Calculated properties

With hybrid DFT (HSE06), we obtain for matlockite-type SrFBr (P4/nmm) (-1% uniaxial strain parallel to [110]) a calculated direct band gap of 6.303 eV.

Calculations on defect chalcopyrite Ga2CdSe4 (-3% equibiaxial strain in (001)) with HSE06@PBE yield a calculated E_g of 2.24 eV. As measured, unstrained Ga2CdSe4 (I-4) has a band gap of 2.47 eV (powder, 295 K, diffuse reflectance).